First-principles data

ordered Ge0.25Si0.75 (#160), (0001) in-plane biaxial strain of +4.5% | revPBE | computed smallest direct gap: 0.215 eV
MoPtSe4 (#10), external pressure of 1 GPa | optB88-vdW | density of states within about 0.2 eV of the Fermi level: 0.626 states/eV per atom
AgNa2O2Tl (#107) | MACE-MPA-0+D3(BJ) (machine-learned potential) | elastic constant C11: 78.92 GPa | elastic constant C12: 14.91 GPa | elastic constant C13: 32.74 GPa | elastic constant C33: 40.21 GPa | elastic constant C44: -7.13 GPa
Pb3Si3Sn2 (#6), external pressure of 1.5 GPa | DFT (PBE) | lattice constant a: 7.517 Å | lattice constant b: 3.926 Å | lattice constant c: 8.320 Å | density: 6.380 g/cm³ | mean distance to the nearest neighbour: 2.571 Å | shortest distance from Pb to its first shell of neighbours: 2.697 Å
GaN6Sc5 (#10), cell parameters taken from Sc5InN6 | DFT (PBEsol) (remark: doubtful: the gap is so narrow that the bands may be inverted) | hole mass (harmonic mean over directions): 0.374 m_e
BiGaSeTe2, sheet | DFT (PBE) | ionization potential: 5.4 eV
CoLa2O4 (#139) | r2SCAN+rVV10 (remark: doubtful: it includes the strain energy of another functional's geometry) | formation energy: -3.0 eV per atom
Al3CoNi2 (#10) | DFT (PBE) | computed band gap: 0.0 eV
CdSnSTe (P3m1), on the lattice of CdHgSTe | DFT (PBE) (remark: doubtful) | density of states within about 0.2 eV of the Fermi level: 0.090 states/eV per atom
ordered W0.5Mo0.5Te2 (#187), (0001) in-plane biaxial strain of +3% | rev-vdW-DF2 (remark: doubtful) | energy relative to the unstrained cell: 20.30 meV/atom
Ga3AlO6 (R3) | HSE06@PBE | computed smallest direct gap: 4.816 eV [observed: Al0.5Ga1.5O3 (alloy, monoclinic beta, C2/m): band gap = 5.15 eV (film, XPS energy loss onset)]
TaNbO4 (Cmmm) | DFT (r2SCAN) | density of states within about 0.2 eV of the Fermi level: 0.463 states/eV per atom
Nb5SiC6 (P31m) | MACE-MPA-0 (machine-learned potential) | bulk modulus: 228 GPa
H2Zr (#225), cell parameters taken from TiH2 | DFT (PBEsol) | density of states within about 0.2 eV of the Fermi level: 0.370 states/eV per atom | mean Fermi velocity: 3.066 10⁵ m/s
O6Pb2SiTi (#225) | DFT (PBEsol) | transverse speed of sound in a polycrystal: 3.538 km/s | elastic Debye temperature: 526.6 K
Dy2Eu3Rh3 (#193) | PBE+U | volume: 26 Å³ per atom